Calculated properties

formula, space group, system, experiment, functional, remark, result
Nb11Mo, No. 65, "(0 1 0) surface plane, 13.8 Å slab", -, HSE03, doubtful: it includes the strain energy of another functional's geometry, E_surf 2.28 J/m2
ThCr2Si2-type SrCo2Si2, -, "(1 0 0) surface plane, 5.8 Å slab", -, MACE-MPA-0 (machine-learned potential), -, E_surf 1.46 J/m2
Yb3Co, No. 62, "(1 0 0) surface plane, 14.3 Å slab", -, PBEsol, -, N(E) within ~0.2 eV of EF 7.423 states/eV per atom
Ga4Al3P3As4, No. 8, "neutral H interstitial (H_i), 28-atom cell, chemical potentials of the pure elements", -, PBEsol, doubtful, E_f 1.68 eV
K2HgTe2, No. 72, "Te-site Sb (SbTe), site fraction 1/12", -, LDA, doubtful: it includes the strain energy of another functional's geometry, ΔE_sub 1.63 eV
Zr3Ni4Ge2Si2, No. 71, -, -, AM05, -, N(E) within ~0.4 eV of EF 0.416 states/eV per atom
Ba2Pt4InSn, P-3m1, "neutral Sn-on-Pt antisite (next to 3 Pt and 3 Sn), 32-atom cell, from the pure elements", -, r²SCAN+SOC, doubtful: it includes the strain energy of another functional's geometry, E_f 0.62 eV
In3Se4, No. 166, "In-site Fe (FeIn) (3-fold site), site fraction 1/12", -, r²SCAN+D3(BJ), "doubtful: the run may have ended in a false, metastable or unconverged electronic or spin state", N(E) within ~0.4 eV of EF 0.212 states/eV per atom; near-EF spin polarization -41.97 %; total spin moment per cell 4.01 μ_B
Al3AsSb2, Pm, "Zn substituting for Al (site 4 of 6), 1 in 12", -, HSE06, doubtful: it includes the strain energy of another functional's geometry, ΔE_sub 1.02 eV
Sc5SeS5, No. 12, -, -, LDA, doubtful: it includes the strain energy of another functional's geometry, heat of formation -2.13 eV/atom
Sc6AgTe2, No. 189, -, Sc6AgTe2 (Pnma): volume 23.34 Å³/atom (diffraction), r²SCAN+rVV10, -, volume per atom 22.4 Å^3/atom
PtCu4Ga, No. 164, "(11-20) surface plane, 8.3 Å slab", -, r2SCAN, -, E_surf 1.35 J/m2
ScSe, P63/mmc, "neutral Se vacancy (site 1 of 2), 32-atom cell, Sc-rich", -, r2SCAN, -, E_f 0.67 eV
In2Sb4Se4Te5, Cm, -, -, SevenNet-0 (machine-learned potential), doubtful: it includes the strain energy of another functional's geometry, heat of formation -0.26 eV/atom
ZrAgAl, I4mm, -, -, HSE06, doubtful: it includes the strain energy of another functional's geometry, heat of formation -0.29 eV/atom
Ba2Zn2SiSn, No. 187, "(11-20) surface plane, 6.7 Å slab", -, HISS, doubtful, CBM depth below vacuum 3.25 eV
TiHf2NbC4, R3m, "neutral Ti-on-Nb antisite, 32-atom cell", -, r2SCAN, -, N(E) within ~0.4 eV of EF 0.199 states/eV per atom
KInSe, No. 63, -, -, r²SCAN+D3(BJ), doubtful: it includes the strain energy of another functional's geometry, heat of formation -0.99 eV/atom
Co4Cu, No. 187, "Cu-site Ag (AgCu), 12.5% Ag doping", -, PBEsol+DMFT, -, largest local d moment surviving at long times in the paramagnet 0.818 μ_B; largest instantaneous d-shell moment m_inst 1.615 μ_B
PdCu4, C2/m, "neutral B interstitial, 30-atom cell, Pd-rich", -, r2SCAN, -, E_f 1.36 eV
MnCo5Ga2, No. 139, "(1 0 0) surface plane, 10.0 Å slab", -, HISS, doubtful: it includes the strain energy of another functional's geometry, E_surf 1.22 J/m2
LuCuIn, No. 189, -, -, r²SCAN+D3(BJ)-ATM, doubtful, N(E) within ~0.2 eV of EF 0.362 states/eV per atom
Zn3PbSe4, No. 221, -, -, r2SCAN, -, N(E) within ~0.4 eV of EF 0.157 states/eV per atom; polycrystalline shear modulus in the Voigt-Reuss-Hill approximation 33.94 GPa; E_Hill 87.22 GPa; Poisson's ratio (Hill) 0.285; longitudinal sound speed in the polycrystalline material 4.043 km/s; isotropic aggregate VS 2.217 km/s
TaGe2, No. 153, "Ge-site Pb (PbGe), site fraction 1/18", -, r2SCAN, "doubtful: the average over energy may be far from the value at the Fermi level itself, and can even change the other way", N(E) within ~0.4 eV of EF 0.304 states/eV per atom
IrCu, No. 12, "(1 0 0) surface plane, 10.7 Å slab", -, HSE03, doubtful: it includes the strain energy of another functional's geometry, E_surf 1.83 J/m2
LiSr3TaO6, R-3c, "Cd substituting for Li, 1 in 4", -, PBEsol, -, total spin moment per cell 0.999 μ_B; maximum atom-resolved spin moment 0.201 μ_B
Mg5Ag5Zn2, No. 12, "neutral Ag monovacancy (VAg) (13-fold site), 36-atom cell, chemical potentials of the pure elements", -, r²SCAN+rVV10, doubtful: it includes the strain energy of another functional's geometry, E_f 0.94 eV
Au3Cu2Ge, No. 123, "(1 1 0) surface plane, 6.6 Å slab", -, PBEsol, -, E_surf 1.06 J/m2
TiCo2NiSi2, No. 11, "neutral antisite Co on the Ni sublattice (CoNi), 24-site supercell", -, r2SCAN, -, N(E) within ~0.4 eV of EF 0.621 states/eV per atom
TiHfTaSe6, No. 1, "neutral Se monovacancy (VSe) (next to 2 Hf and 1 Ta), 36-site supercell", -, HISS, -, N(E) within ~0.4 eV of EF 0.285 states/eV per atom
Al5P4Sb, No. 82, "(1 0 0) surface plane, 4.4 Å slab", -, PBEsol, -, E_surf 1.11 J/m2
PtNi2Sn4, No. 166, -, -, PET-OMat-S (machine-learned potential), -, polycrystalline shear modulus in the Voigt-Reuss-Hill approximation 41.34 GPa; E_Hill 108.8 GPa; second-order elastic constant C11 146.5 GPa; second-order elastic constant C12 86.17 GPa; second-order elastic constant C13 63.74 GPa; second-order elastic constant C33 165.8 GPa